PBEsol+D3(BJ) predicts that Ge2N2O [Cmc21] (+3% uniaxial strain along [010]) has a calculated minimum direct band gap of 2.861 eV.
DFT-r2SCAN gives CaMg<sub>2</sub>As<sub>2</sub>O<sub>8</sub> [No. 147] an average volume per atom of 15 Å3/atom.
DFT-PBEsol gives the Cu-Al compound CuAl<sub>7</sub> [No. 65] a density of states within about 0.2 eV of the Fermi energy of 0.344 states/eV per atom.
PBE0 predicts that In2AlGaS4 [P1] (on the lattice of In2AlGaSe4) has a calculated energy gap of 2.6 eV.
DFT-r2SCAN predicts that Pt3Mg [Cmmm] has a calculated density of 16.59 g/cm^3, an average distance from each atom to its closest neighbor of 2.762 Å, an a of 5.623 Å, a length of lattice vector b of 7.616 Å, a cell length c of 2.849 Å and a ⟨d⟩ from the Mg site to its 12 NNs of 2.785 Å.
DFT-PBEsol predicts that Mn<sub>8</sub>B<sub>3</sub>C [No. 89] has an elastic stiffness constant C<sub>33</sub> of 496.8 GPa, an elastic stiffness constant C<sub>44</sub> of 209.2 GPa, a ν (Hill average) of 0.294, a longitudinal sound speed in the polycrystalline material of 8.541 km/s, a transverse wave speed c<sub>T</sub> in a polycrystalline solid of 4.616 km/s and a Debye temperature from elastic wave velocities of 754.4 K.
WC gives PtAg3 [P4/mmm] a density of states within about 0.2 eV of the Fermi energy of 0.401 states/eV per atom and an average band velocity magnitude at E<sub>F</sub> of 7.860 10⁵ m/s.
AM05 predicts that ordered Hf<sub>2</sub>In<sub>0.5</sub>Ga<sub>0.5</sub> [No. 12] (remark: doubtful: it includes the strain energy of another functional's geometry) has a formation energy per atom of -0.3 eV/atom.
AM05 predicts that ordered In<sub>0.5</sub>Al<sub>0.5</sub>P [No. 115] ((001) biaxial strain, ε<sub>∥</sub> = +3%, ε<sub>⊥</sub> = 0) has a strain energy per atom of 19.81 meV/atom and a half-trace of the in-plane stress tensor (compression negative) of 4.431 GPa.
DFT-r2SCAN gives ordered In<sub>0.5</sub>Ga<sub>0.25</sub>Al<sub>0.25</sub>Sb<sub>0.25</sub>P<sub>0.75</sub> [No. 6] an electron band mass of 0.18 m₀.
MACE-MPA-0 (machine-learned potential) predicts that Al2B2SbAs3 [Cm] has a bulk modulus of 77 GPa.
DFT-r2SCAN gives the zirconium tantalum carbide Zr<sub>3</sub>TaC<sub>4</sub> [No. 65] a λ<sub>e</sub>-ph of 0.419 and an electronic MFP λ<sub>e</sub> (T = 300 K) of 9.285 nm.
mTASK predicts that YHfNO<sub>2</sub> [No. 24] has a calculated minimum direct band gap of 4.362 eV.
r²SCAN+rVV10 predicts that BSeCl [No. 38] (+1% uniaxial strain parallel to [010]) has a strain energy per atom of 0.067 meV/atom and a tension-positive uniaxial stress of 0.160 GPa.
DFT-PBEsol predicts that the Ru-Cu compound Ru<sub>5</sub>Cu<sub>3</sub> [No. 187] (remark: without LO-TO splitting) has a highest Γ-point phonon frequency of 273 cm^-1.
DFT-PBEsol gives Y<sub>2</sub>SH<sub>4</sub> [No. 166] (remark: without LO-TO splitting) a highest Γ-point phonon frequency of 1269 cm^-1.
DFT-r2SCAN predicts that Ge<sub>3</sub>Si<sub>2</sub>C [No. 156] (+2.4% biaxial strain parallel to (11-20)) has a density of states within about 0.2 eV of the Fermi energy of 0.064 states/eV per atom, a strain energy per atom of 13.62 meV/atom and a half-trace of the in-plane stress tensor (compression negative) of 4.822 GPa.
As measured, unstrained WCo3 (P63/mmc) has a volume of 11.69 Å³/atom (diffraction). DFT-HSE06 predicts that D019 WCo3 [P63/mmc] (+3% biaxial strain in the (10-10) plane) (remark: doubtful: the cell isn't fully relaxed) has an average volume per atom of 12 Å3/atom.
r²SCAN+SOC predicts that the cesium neodymium oxide CsNdO<sub>2</sub> [No. 166] (at a pressure of 4 GPa) has a total magnetic moment per atom of 0.7 μB/atom.
DFT-PBEsol gives ordered Mg<sub>0.5</sub>Cd<sub>0.25</sub>Zn<sub>0.25</sub>O [No. 99] an electron band mass of 0.25 m₀.
Experiment gives InN (F-43m) a highest zone-centre phonon of 457 cm⁻¹ (film, Raman scattering). DFT-PBEsol predicts that rock-salt InN (-1.6% biaxial strain parallel to (110)) (remark: without LO-TO splitting) has a highest Γ-point phonon frequency of 330 cm^-1.
DFT-r2SCAN gives the calcium manganese lead germanide Ca<sub>2</sub>Mn<sub>4</sub>PbGe<sub>3</sub> [No. 38] a density of states within about 0.2 eV of the Fermi energy of 0.430 states/eV per atom, a spin polarisation in the vicinity of the Fermi level of -7.05 % and a maximum spin magnetic moment on a single atom of 3.981 Bohr magnetons.
DFT-HSE06 predicts that Cu2CdSnS2Se2 [C2] (-0.75% biaxial strain in the (001) plane) has a calculated energy gap of 1.0 eV.
PET-OMat-S (machine-learned potential) gives the Pt-Ag-Ga compound Pt<sub>2</sub>AgGa [No. 123] (remark: without LO-TO splitting) a highest Γ-point phonon frequency of 223 cm^-1.